Computed values

We ran optB88-vdW on orthorhombic Au2In2SnSb [Amm2] (remark: doubtful: it includes the strain energy of another functional's geometry) and found that its energy of mixing from AuInSn and AuInSb in the Amm2 structure is 3.365 meV/atom.
When a tetragonal BaNiS2(100) slab [P4/nmm] (8.7 Å thin film) is calculated with r2SCAN, the density of states within about 0.2 eV of the Fermi level is 0.656 states/eV per atom.
When a trigonal EuAl2Si2(11-20) slab [P-3m1] (8.4 Å thin film) is calculated with PET-OMat-S (machine-learned potential), the surface energy is 0.91 J/m².
We ran PBEsol on the neutral point defect V_O (next to 1 H) in monoclinic KH2PO3S [Cm] (32-atom supercell, referenced to the pure elements) and found that its formation energy is 3.69 eV.
When N substituting for C (site 7 of 8) in SnSi7C8 [R3m] (4.17% N) is calculated with SCAN (remark: doubtful), the net spin moment of the cell is 0.375 μB and the largest spin moment on one atom is 0.041 μB.
When the neutral point defect V_Si (next to 4 Pt and 2 Ti) in monoclinic Ti4Pt3NiSi8 [Pm] (32-atom supercell, referenced to the pure elements) is calculated with PET-OMAD-S (machine-learned potential), the formation energy is 1.64 eV.
We ran PBE on monoclinic TaNbAsP [Cm] and found that its lattice constant a is 12.07 Å, its lattice constant b is 3.404 Å, its lattice constant c is 6.812 Å and its β of the conventional cell is 106.2 °.
When the (001) surface of NbIrSi [Pnma] (3.6 Å film) is calculated with PBEsol, the density of states within about 0.2 eV of the Fermi level is 1.052 states/eV per atom.
We ran PBE on NiFe [P4/mmm] and found that its lattice constant a is 2.475 Å, its lattice constant c is 11.16 Å, its density is 8.350 g/cm³, its mean distance to the nearest neighbour is 2.475 Å and its shortest distance between two atoms is 2.475 Å. Experiment gives NiFe (tetrataenite, P4/mmm) a density of 8.275 g/cm³ (calculated from cell).
When a zinc blende tantalum carbide(110) slab (6.8 Å thin film) is calculated with rev-vdW-DF2, the electron affinity is 4.32 eV.
When cubic barium zirconate is calculated with PBE, the volume is 15.1 Å³ per atom. In experiments on it, the volume is 14.73 Å³/atom (diffraction).
We ran PBE+D3(BJ) on the point defect I_S in trigonal Ga4TeSSe2 [P3m1] (on 1 of 4 sublattice sites) (remark: doubtful) and found that its net spin moment of the cell is 0.111 μB and its largest spin moment on one atom is 0.005 μB.
When the neutral point defect Cd_Hg in cubic Cd3HgSe4 [P-43m] (32-atom supercell, referenced to the pure elements) is calculated with PBEsol, the formation energy is -0.74 eV.
When a monoclinic zirconia(001) slab (8.0 Å thin film) is calculated with HSE06@PBE, the electron affinity is 2.54 eV. Experimentally, ZrO2 (phase not stated) has an electron affinity of 2.5 eV.
When the point defect B_Si in tetragonal GeSi2N4 [I-42d] (on 1 of 8 sublattice sites) is calculated with PBE, the net spin moment of the cell is 0.999 μB and the largest spin moment on one atom is 0.124 μB.
We ran PBE on a B1 barium selenide(110) slab (13.9 Å thin film) (remark: doubtful: it includes the strain energy of another functional's geometry) and found that its surface energy is 0.59 J/m².